Computed values

lithium manganese dioxide [Pmmn] by harmonic phonons (r2SCAN+U, with PBE+U's Born charges) → lowest optical phonon frequency at Γ from r2SCAN+U (negative if imaginary) 94 cm-1, highest Γ-point phonon frequency without LO-TO splitting (r2SCAN+U) 658 cm-1, lowest vibrational frequency among modes that double the unit cell (r2SCAN with Hubbard U, negative for an unstable mode) 84 cm-1, frequency of the most unstable phonon mode from r²SCAN+U (negative, or 0 if all modes are stable) 0 cm-1, maximum phonon frequency ω_max calculated with r²SCAN+U 733 cm-1, r²SCAN+U mean phonon frequency ⟨ω⟩ 363 cm-1; vs experiment: highest zone-centre phonon = 657 cm⁻¹ (powder, Raman)
rutile-type chromium(IV) oxide by r2SCAN+U, harmonic → lowest optical phonon frequency at Γ from r2SCAN+U (negative if imaginary) 154 cm-1, highest Γ-point phonon frequency without LO-TO splitting (r2SCAN+U) 681 cm-1, lowest vibrational frequency among modes that double the unit cell (r2SCAN with Hubbard U, negative for an unstable mode) 119 cm-1, frequency of the most unstable phonon mode from r²SCAN+U (negative, or 0 if all modes are stable) 0 cm-1, maximum phonon frequency ω_max calculated with r²SCAN+U 683 cm-1, r²SCAN+U mean phonon frequency ⟨ω⟩ 420 cm-1; vs experiment: highest zone-centre phonon = 682 cm⁻¹ (polarized Raman spectroscopy)
NiCoO2 [R-3m] by harmonic phonons (r2SCAN+U, with PBEsol+U's Born charges) → lowest optical phonon frequency at Γ from r2SCAN+U (negative if imaginary) 198 cm-1, highest Γ-point phonon frequency without LO-TO splitting (r2SCAN+U) 541 cm-1, lowest vibrational frequency among modes that double the unit cell (r2SCAN with Hubbard U, negative for an unstable mode) 123 cm-1, frequency of the most unstable phonon mode from r²SCAN+U (negative, or 0 if all modes are stable) 0 cm-1, maximum phonon frequency ω_max calculated with r²SCAN+U 559 cm-1, r²SCAN+U mean phonon frequency ⟨ω⟩ 311 cm-1
Li3NiMnO5 [C2/m] by harmonic phonons (r2SCAN+U, with PBEsol+U's Born charges) → lowest optical phonon frequency at Γ from r2SCAN+U (negative if imaginary) 128 cm-1, highest Γ-point phonon frequency without LO-TO splitting (r2SCAN+U) 660 cm-1, lowest vibrational frequency among modes that double the unit cell (r2SCAN with Hubbard U, negative for an unstable mode) 90 cm-1, frequency of the most unstable phonon mode from r²SCAN+U (negative, or 0 if all modes are stable) 0 cm-1, maximum phonon frequency ω_max calculated with r²SCAN+U 708 cm-1, r²SCAN+U mean phonon frequency ⟨ω⟩ 401 cm-1
NASICON-type Li3V2(PO4)3 [R-3] by harmonic phonons (r2SCAN+U, with PBEsol+U's Born charges) → lowest optical phonon frequency at Γ from r2SCAN+U (negative if imaginary) 112 cm-1, highest Γ-point phonon frequency without LO-TO splitting (r2SCAN+U) 1239 cm-1, lowest vibrational frequency among modes that double the unit cell (r2SCAN with Hubbard U, negative for an unstable mode) 72 cm-1, frequency of the most unstable phonon mode from r²SCAN+U (negative, or 0 if all modes are stable) 0 cm-1, maximum phonon frequency ω_max calculated with r²SCAN+U 1280 cm-1, r²SCAN+U mean phonon frequency ⟨ω⟩ 489 cm-1
CuCrF6 [R-3] by harmonic phonons (r2SCAN+U, with PBE+U's Born charges) → lowest optical phonon frequency at Γ from r2SCAN+U (negative if imaginary) 170 cm-1, highest Γ-point phonon frequency without LO-TO splitting (r2SCAN+U) 534 cm-1, lowest vibrational frequency among modes that double the unit cell (r2SCAN with Hubbard U, negative for an unstable mode) 99 cm-1, frequency of the most unstable phonon mode from r²SCAN+U (negative, or 0 if all modes are stable) 0 cm-1, maximum phonon frequency ω_max calculated with r²SCAN+U 555 cm-1, r²SCAN+U mean phonon frequency ⟨ω⟩ 315 cm-1
Zn2VPO6 [R3] by harmonic phonons (r2SCAN+U, with PBEsol+U's Born charges) → lowest optical phonon frequency at Γ from r2SCAN+U (negative if imaginary) 108 cm-1, highest Γ-point phonon frequency without LO-TO splitting (r2SCAN+U) 802 cm-1, lowest vibrational frequency among modes that double the unit cell (r2SCAN with Hubbard U, negative for an unstable mode) 86 cm-1, frequency of the most unstable phonon mode from r²SCAN+U (negative, or 0 if all modes are stable) 0 cm-1, maximum phonon frequency ω_max calculated with r²SCAN+U 822 cm-1, r²SCAN+U mean phonon frequency ⟨ω⟩ 413 cm-1
Ba2CoMoO6 [Fm-3m] by harmonic phonons (r2SCAN+U, with PBE+U's Born charges) → lowest optical phonon frequency at Γ from r2SCAN+U (negative if imaginary) 120 cm-1, highest Γ-point phonon frequency without LO-TO splitting (r2SCAN+U) 773 cm-1, lowest vibrational frequency among modes that double the unit cell (r2SCAN with Hubbard U, negative for an unstable mode) 81 cm-1, frequency of the most unstable phonon mode from r²SCAN+U (negative, or 0 if all modes are stable) 0 cm-1, maximum phonon frequency ω_max calculated with r²SCAN+U 773 cm-1, r²SCAN+U mean phonon frequency ⟨ω⟩ 304 cm-1
LaCrF6 [R-3] by harmonic phonons (r2SCAN+U, with PBE+U's Born charges) → lowest optical phonon frequency at Γ from r2SCAN+U (negative if imaginary) 104 cm-1, highest Γ-point phonon frequency without LO-TO splitting (r2SCAN+U) 580 cm-1, lowest vibrational frequency among modes that double the unit cell (r2SCAN with Hubbard U, negative for an unstable mode) 73 cm-1, frequency of the most unstable phonon mode from r²SCAN+U (negative, or 0 if all modes are stable) 0 cm-1, maximum phonon frequency ω_max calculated with r²SCAN+U 634 cm-1, r²SCAN+U mean phonon frequency ⟨ω⟩ 292 cm-1
orthorhombic perovskite ferrous titanate by harmonic phonons (r2SCAN+U, with PBEsol+U's Born charges) → lowest optical phonon frequency at Γ from r2SCAN+U (negative if imaginary) -129 cm-1, highest Γ-point phonon frequency without LO-TO splitting (r2SCAN+U) 760 cm-1, lowest vibrational frequency among modes that double the unit cell (r2SCAN with Hubbard U, negative for an unstable mode) -76 cm-1, frequency of the most unstable phonon mode from r²SCAN+U (negative, or 0 if all modes are stable) -129 cm-1, maximum phonon frequency ω_max calculated with r²SCAN+U 760 cm-1; vs experiment: FeTiO3 (ilmenite, R-3): highest zone-centre phonon = 681.7 cm⁻¹ (300 K, Raman spectroscopy)
CoMnF4 [P4/mmm] by harmonic phonons (r2SCAN+U, with PBE+U's Born charges) → lowest optical phonon frequency at Γ from r2SCAN+U (negative if imaginary) 18 cm-1, highest Γ-point phonon frequency without LO-TO splitting (r2SCAN+U) 454 cm-1, lowest vibrational frequency among modes that double the unit cell (r2SCAN with Hubbard U, negative for an unstable mode) -117 cm-1, frequency of the most unstable phonon mode from r²SCAN+U (negative, or 0 if all modes are stable) -117 cm-1, maximum phonon frequency ω_max calculated with r²SCAN+U 462 cm-1
Ni3MnO4 [Cmmm] by harmonic phonons (r2SCAN+U, with PBE+U's Born charges) → lowest optical phonon frequency at Γ from r2SCAN+U (negative if imaginary) 168 cm-1, highest Γ-point phonon frequency without LO-TO splitting (r2SCAN+U) 546 cm-1, lowest vibrational frequency among modes that double the unit cell (r2SCAN with Hubbard U, negative for an unstable mode) 122 cm-1, frequency of the most unstable phonon mode from r²SCAN+U (negative, or 0 if all modes are stable) 0 cm-1, maximum phonon frequency ω_max calculated with r²SCAN+U 572 cm-1, r²SCAN+U mean phonon frequency ⟨ω⟩ 310 cm-1
Fe2OF3 [Amm2] by harmonic phonons (r2SCAN+U, with PBEsol+U's Born charges) → lowest optical phonon frequency at Γ from r2SCAN+U (negative if imaginary) 75 cm-1, highest Γ-point phonon frequency without LO-TO splitting (r2SCAN+U) 662 cm-1, lowest vibrational frequency among modes that double the unit cell (r2SCAN with Hubbard U, negative for an unstable mode) 82 cm-1, frequency of the most unstable phonon mode from r²SCAN+U (negative, or 0 if all modes are stable) 0 cm-1, maximum phonon frequency ω_max calculated with r²SCAN+U 695 cm-1, r²SCAN+U mean phonon frequency ⟨ω⟩ 295 cm-1
MnF2 [P42/nmc] by harmonic phonons (r2SCAN+U, with PBE+U's Born charges) → lowest optical phonon frequency at Γ from r2SCAN+U (negative if imaginary) -21 cm-1, highest Γ-point phonon frequency without LO-TO splitting (r2SCAN+U) 414 cm-1, lowest vibrational frequency among modes that double the unit cell (r2SCAN with Hubbard U, negative for an unstable mode) -59 cm-1, frequency of the most unstable phonon mode from r²SCAN+U (negative, or 0 if all modes are stable) -59 cm-1, maximum phonon frequency ω_max calculated with r²SCAN+U 464 cm-1; vs experiment: MnF2 (rutile, P42/mnm): highest zone-centre phonon = 476 cm⁻¹ (single crystal, 298 K, B2g, highest Raman-active mode; infrared modes not listed, Raman scattering)
Li2CrO3 [C2/m] by harmonic phonons (r2SCAN+U, with PBEsol+U's Born charges) → lowest optical phonon frequency at Γ from r2SCAN+U (negative if imaginary) 182 cm-1, highest Γ-point phonon frequency without LO-TO splitting (r2SCAN+U) 664 cm-1, lowest vibrational frequency among modes that double the unit cell (r2SCAN with Hubbard U, negative for an unstable mode) 88 cm-1, frequency of the most unstable phonon mode from r²SCAN+U (negative, or 0 if all modes are stable) 0 cm-1, maximum phonon frequency ω_max calculated with r²SCAN+U 733 cm-1, r²SCAN+U mean phonon frequency ⟨ω⟩ 403 cm-1
Li2NiCoO4 [P2/m] by r2SCAN+U, harmonic → lowest optical phonon frequency at Γ from r2SCAN+U (negative if imaginary) 210 cm-1, highest Γ-point phonon frequency without LO-TO splitting (r2SCAN+U) 607 cm-1, lowest vibrational frequency among modes that double the unit cell (r2SCAN with Hubbard U, negative for an unstable mode) -111 cm-1, frequency of the most unstable phonon mode from r²SCAN+U (negative, or 0 if all modes are stable) -111 cm-1, maximum phonon frequency ω_max calculated with r²SCAN+U 659 cm-1
zinc cobaltite [Fd-3m] by r2SCAN+U, harmonic → lowest optical phonon frequency at Γ from r2SCAN+U (negative if imaginary) 186 cm-1, highest Γ-point phonon frequency without LO-TO splitting (r2SCAN+U) 730 cm-1, lowest vibrational frequency among modes that double the unit cell (r2SCAN with Hubbard U, negative for an unstable mode) 112 cm-1, frequency of the most unstable phonon mode from r²SCAN+U (negative, or 0 if all modes are stable) 0 cm-1, maximum phonon frequency ω_max calculated with r²SCAN+U 736 cm-1, r²SCAN+U mean phonon frequency ⟨ω⟩ 444 cm-1; vs experiment: ZnCo2O4 (spinel, Fd-3m): highest zone-centre phonon = 686.31 cm⁻¹ (A1g, Raman-active modes only, cation-disordered electrodeposited film)